Computed values

compound; symmetry; system; experiment; functional; remark; result
Ga5Al2As5Sb2; No. 160; +1.5% uniaxial strain along [0001]; -; r2SCAN; -; "a 4.099 Å; unit-cell parameter c 71.57 Å; mass per unit volume 4.882 g/cc; mean nearest-neighbour (NN) spacing 2.497 Å; shortest Sb–X distance (X in the first shell) 2.578 Å; maximum first-shell bond length around antimony 2.674 Å"
sodium hydroxide (NaOH); No. 160; -; -; SevenNet-l3i5 (machine-learned potential); doubtful: the cell is unstable against strain in DFT; "elastic stiffness constant C11 40.10 GPa; elastic stiffness constant C12 51.05 GPa; elastic stiffness constant C13 15.48 GPa; elastic stiffness constant C33 44.53 GPa; elastic stiffness constant C44 21.88 GPa"
zirconium tin sulfide (Zr2SnS6); No. 164; -3.6% biaxial strain in the (0001) plane; -; AK13; -; m_e* 0.68 m_0
Pb5S2SeTe2; No. 107; +3% biaxial strain in the (110) plane; -; HSE06; -; theoretical electronic band gap 1.14 eV
zinc-blende TiC; F-43m; -; TiC (Fm-3m): volume = 10.13 Å³/atom (diffraction); PET-MAD-S 1.6 (machine-learned potential); -; volume 13.1 Å³ per atom
MgZnGa2Al2O8; No. 44; -1.5% biaxial strain in the (001) plane; -; evGW0@r²SCAN; -; "strong optical absorption onset E_onset at 10 μm⁻¹ 7.219 eV; spectral reflectance at 589 nm 6.761 %; refractive index at a wavelength of 589 nm 1.703; Im(ñ) at 589 nm 0.000; refractive index at a wavelength of 193 nm 1.928; Im(ñ) at 193 nm 0.003"
ZrVSi2O7; C2; spins alternating (001) planes; -; r2SCAN; -; "maximum spin magnetic moment on a single atom 2.625 μ_B; energy relative to the solution obtained from ferromagnetic initial spins -0.38 meV per V atom"
titanium nickel silicide (TiNi3Si2); No. 12; -; -; r2SCAN; -; avg. 1NN shell distance (Ti site) 2.876 Å
vanadium nickel silicide (VNiSi); No. 62; +2.4% uniaxial strain along [001]; -; PBEsol; -; "electronic density of states near the Fermi level (within about 0.4 eV) 0.777 states/eV per atom; energy difference ΔE with respect to the unstrained lattice 4.262 meV/atom; axial stress under uniaxial loading (tensile positive) 4.864 GPa"
potassium tantalate (KTaO3); No. 221; +1% biaxial strain in the (110) plane; -; r²SCAN-L; doubtful; hole effective mass (harmonic mean over directions) 1.575 m_0
Na2H4InO4F; No. 129; -; -; SevenNet-l3i5+D3(BJ) (machine-learned potential); without LO-TO splitting; top zone-centre optical mode 3384 cm^-1
intermetallic Ca2Pd6Ga; No. 12; -1% uniaxial strain along [100]; -; HSE06; -; volume 18.2 Å³ per atom
SnGe3Si6; No. 119; -; -; TPSS; -; hole effective mass (harmonic mean over directions) 0.159 m_0
Pb2SeS; No. 123; +4.5% shear strain between [001] and [110]; -; PBEsol; -; "energy difference ΔE with respect to the unstrained lattice 3.032 meV/atom; tangential stress 0.820 GPa"
intermetallic Hf2Ga3; No. 63; -; Hf2Ga3 (Fdd2): volume = 17.53 Å³/atom (diffraction); PET-OMat-S (machine-learned potential); -; volume 17.9 Å³ per atom
zinc lead selenide (Zn2PbSe4); No. 121; on the lattice of Zn2SnSe4; -; PBEsol; doubtful: differences from other cells or methods may come from unequal k-meshes, smearings or other settings; elastic stiffness constant C44 25.78 GPa